Simulation summary

GGA-PBEsol run on V2Pt [Fmmm], (001)-oriented surface, 11.7 Å film finished: calculated bandgap = 0.0 eV
HSEsol run on Ti6TlSnC2 [Fm-3m] finished: calculated bandgap = 0.0 eV
GGA-PBEsol run on SrCa3Ge2 [Pmc2_1] finished: calculated bandgap = 0.3 eV
GGA-PBEsol run on Ti5ZnSb2 [I4/mcm], (101)-oriented surface, 9.2 Å film finished: calculated bandgap = 0.0 eV
HSE run on Ca2PtP [Amm2], (010) surface, 8.6 Å film finished: calculated bandgap = 0.0 eV
HSE run on SnGeSe2Te2 [P1] finished: calculated bandgap = 1.1 eV
HSE run on SrAu6Ge [R-3m], (11-20)-oriented surface, 17.1 Å film finished: calculated bandgap = 0.0 eV
WC run on LiSrAs [Pnma] finished: calculated bandgap = 1.0 eV
r2SCAN+rVV10 run on Pt3SeS5 [Cm] finished: calculated bandgap = 0.7 eV
HSE run on Zr2NbSi2 [P4/mbm], (101) surface, 11.4 Å film finished: calculated bandgap = 0.0 eV
r²SCAN run on ScZrRuIr [F-43m], (110)-oriented surface, 4.5 Å film finished: calculated bandgap = 0.0 eV
HSE run on FeRh4AuGa2 [P4/mmm] (remark: doubtful: it relaxed to a cell whose proportions differ from the given one's by over 8%) finished: calculated bandgap = 0.0 eV
GGA-PBEsol run on PtNi2 [I41/amd], (001) surface, 5.5 Å film finished: calculated bandgap = 0.0 eV
HSE06+D3 run on MgGeO3 [P2_1/m], two-dimensional structure, 1 layer finished: calculated bandgap = 5.8 eV; vs observed: bulk MgGeO3 (Pbca): optical gap = 5.68 eV (polycrystal, 295 K, diffuse reflectance)
HISS run on Ni3Sn2Sb [Cmcm], (100)-oriented surface, 17.7 Å film finished: calculated bandgap = 0.0 eV
N12-SX run on RbK2Ag3C6 [C2/m] finished: calculated bandgap = 3.3 eV
r²SCAN run on TaNi4Al5 [P4/mmm], (110)-oriented surface, 8.0 Å film finished: calculated bandgap = 0.0 eV
GGA-PBEsol run on Ba3Mg4La [P4/mmm] finished: calculated bandgap = 0.0 eV
PBEsol+SOC run on MnBSi [P21/m] finished: calculated bandgap = 0.0 eV
GGA-PBEsol run on LaAuO [P4/nmm], (101) surface, 14.1 Å film finished: calculated bandgap = 0.5 eV
GGA-PBEsol run on AgAlSiTe3Se [P1] finished: calculated bandgap = 1.2 eV
HSE run on MgAgSn [I4/mmm], (110) surface, 9.0 Å film finished: calculated bandgap = 0.0 eV
HSE03 run on AgInSe2O8 [C2/m] finished: calculated bandgap = 2.4 eV
HSE run on Sc3Sb2Te [C2/m] finished: calculated bandgap = 0.0 eV